With SevenNet-l3i5 (machine-learned potential), we obtain for NaLaHf2O6 (Fm-3m) an energy relative to the Amm2 phase of 78.06 meV atom⁻¹. With r²SCAN, we obtain for orthorhombic ThIr (Cmcm) a S-wave velocity of the polycrystalline material of 1.220 km/s and a Debye temperature ΘD from the average sound velocity of 144.2 K. Experimentally, it has a Debye temperature of 176.6 K (orthorhombic, calorimetric, relaxation calorimetry).